Q: What does GFN1-xTB (tight binding) give for InGa4P2As3 [R3m, #160] (at 2 GPa)?
A: The cell volume per atom is 22.9 Å3/atom.

Q: What does r2SCAN+rVV10 give for intermetallic V4Cr [R-3m, #166]?
A: The cell volume per atom is 12.7 Å3/atom.

Q: What does PBEsol give for In2Al5As6P [R3m, #160]?
A: The cell volume per atom is 23.9 Å3/atom.

Task: estimate the LDA result for wurtzite zinc(II) oxide (biaxially strained by -3% in the (10-10) plane).
Answer: cell volume per atom 11.2 Å3/atom
Experiment gives unstrained ZnO (P63mc) a volume of 11.90 Å³/atom (298 K, diffraction).

Q: What does r2SCAN+rVV10 give for Ge3In2S6 [R3m, #160]?
A: The cell volume per atom is 22.0 Å3/atom.

Q: What does r2SCAN+SOC give for Na2TlPSe4 [I-42m, #121] (at 2 GPa)?
A: The cell volume per atom is 26.2 Å3/atom.

Task: estimate the SevenNet-l3i5 (machine-learned potential) result for MgPt2In [I4/mmm] (-1.5% biaxial strain in the (001) plane).
Answer: cell volume per atom 16.6 Å3/atom

Q: What does TM give for YAu2In [I4/mmm]?
A: The cell volume per atom is 20.5 Å3/atom.
When YAu2In (Fm-3m) is measured, the volume is 20.58 Å³/atom (diffraction).

Task: estimate the PBEsol result for Al3Ga2N4P [Imm2, #44].
Answer: cell volume per atom 12.3 Å3/atom

Task: estimate the HSE12s result for the indium aluminum arsenide In3AlAs4 [R3m, #160] ([11-20] axis strained uniaxially by +2.4%).
Answer: cell volume per atom 27.2 Å3/atom

Q: What does r2SCAN+SOC give for SrCa2Cu [P4mm]?
A: The cell volume per atom is 34.4 Å3/atom.

Q: What does PET-OMat-S (machine-learned potential) give for Rh3Mg2In [P4/mmm]?
A: The cell volume per atom is 15.8 Å3/atom.